DFT results

compound & space group & case & method & remark & largest spin moment on one atom [μB] & measured \\
\hline
Ag2NiGaF8 & Cmmm & (010) surface, 7.4 Å film & HSE06 hybrid DFT & - & 1.685 & - \\
Pt-Ni compound Pt$_{4}$Ni & I4/m & neutral vacancy on the Ni sublattice, 30-atom cell & HISS & - & 1.497 & - \\
Rb$_{2}$PuCl$_{6}$ (rubidium plutonium chloride) & P$\bar{3}$m1 & (10$\bar{1}$0) surface, 12.5 Å film & HLE16 & - & 5.024 & - \\
NaNiO2 & P21/c & - & HSE06 hybrid DFT & - & 0.894 & NaNiO2 (monoclinic Jahn-Teller distorted layered structure, C2/m): ordered moment 1 μB (powder, for Ni, neutron diffraction) \\
RbMnSe$_{2}$ (rubidium manganese selenide) & I$\bar{4}$m2 & - & HISS & - & 4.317 & - \\
Y2O2BrI & P4mm & Se substituting for Br, 1 in 4 & r2SCAN+rVV10 & doubtful: differences from other cells or methods may come from unequal k-meshes, smearings or other settings & 0.714 & - \\
double perovskite La$_{2}$NaO$_{6}$Ru & - & - & MS0 & not the ground state & 2.038 & ordered moment 1.87 μB (for Ru, at 4 K, by neutron diffraction, on a powder) \\
Cr2Se2ClI & Pmm2 & sheet, 1 layer & HSE06 hybrid DFT & - & 3.138 & - \\
ScAg$_{2}$CoF$_{7}$ (scandium silver cobalt fluoride) & Imma & - & r2SCAN+rVV10 & not the ground state; doubtful: the run may have ended in a false, metastable or unconverged electronic or spin state & 2.654 & - \\
V$_{3}$FeGaSe$_{8}$ (vanadium iron gallium selenide) & R3m & - & HSE06 hybrid DFT & - & 3.167 & - \\
InGa$_{2}$Al$_{3}$P$_{6}$ (indium gallium aluminum phosphide) & P3m1 & neutral vacancy on the P sublattice (next to 3 Al and 1 Ga), 48-atom cell & r2SCAN meta-GGA & - & 0.086 & - \\
ordered In$_{0.25}$Ga$_{0.25}$Al$_{0.5}$P & R3m & neutral vacancy on the Ga sublattice, 32-atom cell & DFT (PBEsol) & - & 0.176 & - \\
BaNi2P2O8 & R-3 & - & r2SCAN meta-GGA & - & 1.694 & ordered moment 2 μB (for Ni, 4.2 K, neutron diffraction) \\
ScNiF5 & C2/c & - & DFT (PBEsol) & not the ground state & 1.687 & - \\
Cd3ZnSn2O8 & Imm2 & Al substituting for Sn, 1 in 4 & DFT (PBEsol) & - & 0.156 & - \\
Pt$_{3}$S$_{3}$Se$_{5}$V & Cm & 2D slab, 2 layers & GAM & - & 1.452 & - \\